First-principles data

Compound; Symmetry; Functional; Remark; Highest Γ-point phonon frequency [cm-1]; experiment
alpha-Sn; Fd-3m, no. 227; HSE; without LO-TO splitting; 195; Sn (diamond cubic (alpha-Sn), Fd-3m): highest zone-centre phonon 198 cm⁻¹ (film, 300 K, Raman spectroscopy)
PNbO4; I4_1/a, no. 88; SevenNet-0 (machine-learned potential); without LO-TO splitting; 866; -
Be2Ge2P3Bi; C2; GGA-PBEsol; without LO-TO splitting; 597; -
PtCoCa2N; P4/mmm, no. 123; HSE; without LO-TO splitting; 899; -